First-principles data

According to MACE-MPA-0 (a learned potential that was trained on PBE), at its own relaxed structure and not DFT's, AlB2-type yttrium disilicide has a formation energy of -0.54 eV/atom.

According to BEEF-vdW, with its ensemble's spread, orthorhombic yttrium trifluoride has a formation energy of -4.26 eV/atom. In experiments on it, the formation enthalpy is -1770.8 kJ/mol.

According to rVV10, Rb$_2$CO$_3$ (rubidium carbonate) (#14) has a formation energy of -1.87 eV/atom. As measured, it has a formation enthalpy of -1136 kJ/mol (298 K).

At the rVV10 level, demicheleite-(Cl) (bismuth sulfide chloride) (#62) shows a formation energy of -0.79 eV/atom. As measured, BiSCl (Pnma) has a formation enthalpy of -208 kJ/mol (give or take 0.023, at 298 K, from decomposition pressures).

According to HSE06+D3, Heusler Ni$_2$VGa has a formation energy of -0.38 eV/atom.

According to r2SCAN+U+rVV10, corrected for spin-orbit coupling, CdI2-type manganese iodide has a formation energy of -0.83 eV/atom. When it is measured, the formation enthalpy is -59.3 kcal/mol (298 K).

At the BEEF-vdW, with its ensemble's spread level, T1-pentamolybdenum trisilicide shows a formation energy of -0.40 eV/atom. Measurements on it find a formation enthalpy of -285 kJ/mol (298 K).

According to DFT-PBE, Sb5O7I (P21/c) has a formation energy of -1.18 eV/atom.

At the DFT-HSE06 level, NaBaP$_3$O$_9$ (#19) shows a formation energy of -2.54 eV/atom.

At the r2SCAN+D3 level, rutile cobalt fluoride (remark: D3 may have made this false) shows a formation energy of -2.24 eV/atom. In experiments on it, the formation enthalpy is -159 kcal/mol (single crystal, 298 K).

At the B3LYP level, C14 ScFe2 (P63/mmc) shows a formation energy of -0.13 eV/atom.

According to r2SCAN+D3, lanthanum hafnium oxide pyrochlore has a formation energy of -3.88 eV/atom.